With HSE12, we obtain for A15 V3Sn (Pm-3n) a calculated energy band gap of 0.00 eV. Experimentally, V3Sn (Pm-3n) has a band gap of 0 eV (A15, a metal, no gap).
Calculations on CsAgLi2Sn2S4 (Cm, #8) with PBE0 yield a calculated E_g^dir of 3.297 eV.
Calculations on SrCu3S4 (Cmmm, #65) with MACE-MPA-0 (machine-learned potential) yield a cell volume per atom of 22.4 Å³ per atom.
Calculations on NaGeNO (Pmmn, #59) with MACE-MPA-0 (machine-learned potential) yield a lowest optical phonon frequency at Γ (imaginary shown as negative) of -289.0 1/cm.
Calculations on CsPbInCl6 (P312) (-2.4% uniaxial strain along [11-20]) with HSE06 hybrid DFT yield a cell volume per atom of 37.7 Å³ per atom.
With r2SCAN+SOC, we obtain for PdPtAgAl (I4/mmm) (on the lattice of PdPtAgGa) a calculated energy band gap of 0.00 eV.
Calculations on 2H-CuAlO2 (P63/mmc) (-3.6% biaxial strain in the (11-20) plane) with r2SCAN+D3(BJ)-ATM yield a lowest optical phonon frequency at Γ (imaginary shown as negative) of 44.61 1/cm, an average high-frequency dielectric constant of 5.332 and a n_∞ (orientational average) of 2.309. Measurements on unstrained CuAlO2 (R-3m) find an electronic permittivity of 3.6 (single crystal, along c, refractive index from interference fringes).
Calculations on RbCaAt3 (P63/mmc) with PET-MAD-S 1.6 (machine-learned potential) yield a lowest optical phonon frequency at Γ (imaginary shown as negative) of 12.37 1/cm.